Computed values

As measured, PtSe2 (P-3m1) has a volume of 20.18 Å³/atom (diffraction).
Q: What does PBE+D3(BJ) give for 1T-PtSe2 (No. 164)?
A: The average volume per atom is 19.8 Å^3/atom.

Task: estimate the GFN1-xTB (tight binding) result for RuCo3Si8 (Cmmm).
Answer: average volume per atom 14.4 Å^3/atom

Experiment gives Ir (Fm-3m) a longitudinal speed of sound of 5.444 km/s (298 K, quasi-isotropic), a transverse speed of sound of 3.05 km/s (fcc) and a Debye temperature of 420 K (calorimetric, fit of specific heat).
Q: What does SevenNet-l3i5 (machine-learned potential) give for fcc Ir (Fm-3m)?
A: The polycrystalline longitudinal sound velocity is 4.859 km s⁻¹, the polycrystalline transverse sound velocity is 2.365 km s⁻¹ and the θ_D from elastic constants is 324.0 K.

Task: estimate the PET-OMat-S (machine-learned potential) result for MoWO5 (I4mm) (at 3 GPa).
Answer: average volume per atom 18.0 Å^3/atom

Q: What does LAK give for Pt2Cu3Al3 (No. 187)?
A: The DOS within ~0.2 eV of E_F is 0.437 states/eV per atom.

Q: What does revPBE give for GeSiO4 (No. 69) (remark: doubtful)?
A: The m_h* (harmonic average over directions) is 1.602 m_0.

Experiment gives Si (R-3) a bulk modulus of 108 GPa (Si-XII (r8), pressure derivative fixed at 5, compression).
Task: estimate the PBE result for Si-XII.
Answer: K_0 80 GPa

Q: What does PBEsol give for Sn2CSe6 (No. 21) (under 6 GPa pressure)?
A: The average volume per atom is 27.8 Å^3/atom.

As measured, Fe (Im-3m) has a bulk modulus of 168.3 GPa (300 K).
Task: estimate the PBE result for ferrite (Fe) (bcc starting configuration).
Answer: K_0 188 GPa

Task: estimate the revPBE result for MnS2 (No. 205).
Answer: magnetic moment per atom 0.34 μB per atom

Q: What does r2SCAN give for LaBi2FeO6 (No. 146) (under 15 GPa pressure)?
A: The average volume per atom is 13.1 Å^3/atom.

Task: estimate the SevenNet-0 (machine-learned potential) result for CsZnCl3 (No. 166).
Answer: E_form -1.56 eV atom⁻¹

Q: What does HSE06 give for a 2D sheet of Ga2Te3 (remark: doubtful: this k-mesh is coarse for a metal)?
A: The WF is 5.34 eV.

Task: estimate the PBE result for Pb2SnTiO6 (No. 99) ((001) biaxial strain, ε = -1.5%).
Answer: elastic strain energy 0.817 meV per atom

Task: estimate the PBE result for a 2D sheet of WS2.
Answer: average electron effective mass 0.31 m_0

Q: What does revPBE give for Sn2GeSiO8 (Cmm2) (+1.5% biaxial strain in the (010) plane)?
A: The computed E_gap is 0.68 eV.

Q: What does PBEsol give for Y2MgSnO6 (No. 123)?
A: The computed minimum direct band gap is 2.783 eV.

Q: What does PBEsol give for Y5InN6 (C2/m)?
A: The average volume per atom is 14.1 Å^3/atom.

Experiment gives unstrained PbCl2 (Pnma) a volume of 25.91 Å³/atom (diffraction).
Q: What does r2SCAN give for PbCl2 (No. 225) (uniaxially strained by -1.5% along [110])?
A: The average volume per atom is 28.5 Å^3/atom.

Q: What does LDA give for In2GaAlN4 (No. 1) (ordered, space group P1, 56% unlike pairs)?
A: The computed E_gap is 0.58 eV.

Q: What does r2SCAN give for W2MoO9 (No. 65)?
A: The m_h* (harmonic average over directions) is 1.863 m_0.

Q: What does revPBE give for Ga5AlN6 (No. 8)?
A: The average electron effective mass is 0.18 m_0.

Task: estimate the MACE-MPA-0 (machine-learned potential) result for IrNi3GeSi3 (No. 6).
Answer: lowest q = 0 optical phonon frequency ν_opt (minus sign if imaginary) 101.2 1/cm

Task: estimate the MS2 result for NbCr4C5 (No. 166).
Answer: magnetic moment per atom 0.69 μB per atom